DFT results

LDA gives ordered Hf0.5Zr0.5S2 (space group C2/m) (-4.5% uniaxial strain parallel to [010]) a strain energy of 21.08 meV atom⁻¹ and a uniaxial tensile stress (negative in compression) of -7.164 GPa. GFN1-xTB (tight binding) gives ω-Nb (space group P6/mmm) (remark: without LO-TO splitting) a highest-frequency Γ mode without LO–TO splitting of 142 1/cm. r²SCAN gives In4AlAsP4 (space group R3m) a ρ of 4.520 g cm⁻³, a mean nearest-neighbour distance of 2.507 angstrom, a lattice parameter a of 4.141 angstrom, a lattice parameter c of 50.84 angstrom and a P-site bond length averaged over the 4 nearest neighbours of 2.525 angstrom. PBEsol predicts that ferroelectric orthorhombic hafnium(IV) oxide (-3% (001) biaxial strain, out-of-plane dimension fixed) has a strain energy of 37.48 meV atom⁻¹ and a direction-averaged in-plane stress σip (positive for tension) of -19.46 GPa. MACE-MPA-0 (machine-learned potential) predicts that LaScO3 (space group Imma) has a lowest zone-centre optic mode frequency (negative when imaginary) of 58.47 1/cm. PBEsol gives V4ZnCuC2 (space group P-6m2) a bulk modulus of 183 GPa. LDA predicts that Rb4Au4Se2TeS (space group Imm2) has a volume of 30.1 A^3/atom. optPBE-vdW gives VPt2Ag (space group P4/mmm) a volume of 15.6 A^3/atom. HSE06 gives RaAuSeF (space group P4/nmm) (-0.5% (110) biaxial strain) a computed band gap of 1.07 eV. PBEsol predicts that Ti4C (space group I41/amd) has a volume of 14.0 A^3/atom. As measured, Cu3Sn (Cmcm) has a resistivity of 8.93 μΩ cm (polycrystal, 295 K, van der Pauw). As measured, Cu3Sn (phase not stated) has a resistivity of 8.93 μΩ cm (298 K). PBEsol predicts that Cu3Sn (space group I4/mmm) has a phonon-limited basal-plane resistivity at 300 K of 5.321 μΩ cm, a c-axis electron-phonon resistivity at 300 K of 6.186 μΩ cm, an electron-phonon coupling parameter of 0.260 and an electron mean free path at 300 K of 17.73 nm. r²SCAN predicts that Pt5AuIn2 (space group I4/mmm) has a phonon-limited basal-plane resistivity at 300 K of 19.91 μΩ cm, a c-axis electron-phonon resistivity at 300 K of 20.77 μΩ cm, an electron-phonon coupling parameter of 0.288 and an electron mean free path at 300 K of 8.545 nm. HSE06 predicts that ScZrMo4 (space group F-43m) has a polycrystalline Poisson's ratio ν (Hill average) of 0.346, a polycrystalline P-wave velocity of 5.887 km/s, a shear sound speed (polycrystalline) of 2.860 km/s and a θD^el of 365.6 K. LDA gives Au3Ge (space group Pm-3m) a polycrystalline Poisson's ratio ν (Hill average) of 0.456, a polycrystalline P-wave velocity of 3.279 km/s, a shear sound speed (polycrystalline) of 0.933 km/s and a θD^el of 123.0 K. PBEsol gives WRuRhPt (space group Pmmm) (remark: without LO-TO splitting) a highest-frequency Γ mode without LO–TO splitting of 211 1/cm. PBEsol gives ZrNbAlC (space group P-3m1) a room-temperature resistivity of 34.4 μΩ cm.